DFT results

At the GGA-PBE level, Zr₃HfO₈ (C222) ((001) biaxial strain, ε = +2.25%) shows a longest Hf–X distance (X = first-shell neighbor) of 2.172 Å and an out-of-plane strain normal to (001) of -2.816 %.
According to revTPSS, rutile-type tantalum dioxide (at 6 GPa) has a volume of 11.6 Å³ per atom. Experimentally, TaO2 (I41/a) at ambient pressure has a volume of 11.31 Å³/atom (diffraction).
According to GGA-PBE, SnAgAu₂ (P6̄m2) (fixed Au₂CuSn cell) has a mean density of states in a window of roughly ±0.2 eV centred on E_F of 0.346 states/eV per atom and a Fermi velocity averaged over the Fermi surface of 10.07 10⁵ m/s.
According to PBE+D3(BJ), SnCa₆GeO₂ (P4/mmm) ((001) biaxial strain, ε = +2.4%) has an E(ε) − E(0) of 9.865 meV atom⁻¹ and a mean in-plane stress σ_∥ (positive = tensile) of 3.017 GPa.
At the GGA-PBEsol level, zincblende silicon carbide shows a directionally averaged hole effective mass (harmonic mean) of 0.487 m_0. In the lab, it shows a hole mass of 0.45 m_e (3C).
According to optB88-vdW, TiW₃S₅Se₃ (P3m1) (remark: doubtful: it includes the strain energy of another functional's geometry) has a ΔE_f of -0.94 eV atom⁻¹.
At the MACE-MPA-0 (machine-learned potential) level, MgZnRh4O8 (F-43m) shows a volume of 11.6 Å³ per atom.
At the PBE+U level, Mn₃Bi₄ScO₁₂ (C2) shows a net magnetic moment μ of 0.60 μB per atom.
At the DFT-LDA level, GaSe (I4/mcm) (-1.2% uniaxial strain along [110]) shows an E(ε) − E(0) of 0.709 meV atom⁻¹ and a uniaxial stress (+ tensile, − compressive) of -0.775 GPa.
At the GW (G₀W₀@PBEsol) level, h-boron nitride ((0001) biaxial strain, ε_∥ = +3%, ε_⊥ = 0) shows a theoretical direct band gap of 4.767 eV. As measured, BN (hexagonal layered, P63/mmc) has a smallest direct gap of 6.36 eV (film, 300 K, photocurrent excitation spectroscopy).
At the GGA-PBE level, Sr2ScTaO6 (C2/m) (remark: doubtful) shows a directionally averaged hole effective mass (harmonic mean) of 2.012 m_0.
At the DFT-LDA level, SnSrI₂ (P3̄m1) (remark: doubtful: it includes the strain energy of another functional's geometry) shows a ΔE_f of -1.10 eV atom⁻¹.